As measured, ZnAu3 (Cmce) has a volume of 16.26 Å³/atom (diffraction). With MACE-MPA-0 (machine-learned potential), we obtain for hexagonal ZnAu3 in No. 187 a volume of 17.4 Å³ per atom. Calculations on rhombohedral CdMgO2 in No. 166 (+2.4% (0001) biaxial strain) with revM06 yield a calculated band gap of 4.74 eV. Calculations on triclinic Al2CoTi2 in No. 2 with SevenNet-l3i5 (machine-learned potential) yield a volume of 14.6 Å³ per atom. Calculations on trigonal GaBAs2 in No. 156 (+2.4% (0001) biaxial strain) with PET-OMAD-S+D3(BJ) (machine-learned potential) yield a volume of 18.1 Å³ per atom. Calculations on tetragonal Ga2BeSiN4 in No. 121 with r2SCAN yield a density of 4.902 g/cm³, a mean distance to the nearest neighbour of 1.810 Å, a lattice constant a of 4.282 Å, a lattice constant c of 8.594 Å and a mean distance from the Ga site to its 4 nearest neighbours of 1.928 Å. With r2SCAN, we obtain for cubic Pb2CsFrF6 in No. 225 ((111) biaxial strain, ε∥ = -2.4%, ε⊥ = 0) an energy relative to the unstrained cell of 8.635 meV/atom and a mean in-plane stress, positive in tension of -2.679 GPa. As measured, unstrained TiO2 (rutile, P42/mnm) has a highest zone-centre phonon of 826 cm⁻¹ (single crystal, B2g mode). Calculations on TiO2 in Pna21 (on the lattice of GeO2) with PBEsol (remark: without LO-TO splitting) yield a top optical phonon of 910 cm⁻¹. With r2SCAN, we obtain for orthorhombic Al3InP2As2 in No. 38 (+1.2% strain applied along the [100] axis) (remark: without LO-TO splitting) a top optical phonon of 401 cm⁻¹.